Experimentally, MnFe2O4 (Fd-3m) has a highest zone-centre phonon of 609 cm⁻¹ (nanostructure, 6 nm, Raman). Calculations on spinel Mn ferrite with r²SCAN+U yield a phonon frequency with the largest IR intensity of 304 cm⁻¹, a maximum IR mode intensity of 3860 km/mol per formula unit, a volume-normalised total infrared band strength of 71.51 km/mol per Å³, an IR intensity ratio I_max/ΣI of 70 % and a highest zone-centre vibrational wavenumber excluding the longitudinal-optical (LO) shift of 633 cm⁻¹.